Computed values

orthorhombic BaCuF4 (#36), -2% [001] uniaxial strain | DFT (LDA) (remark: doubtful) | average volume per atom: 13.1 Å³/atom; vs measured: unstrained BaCuF4 (Cmc21): volume = 14.46 Å³/atom (diffraction)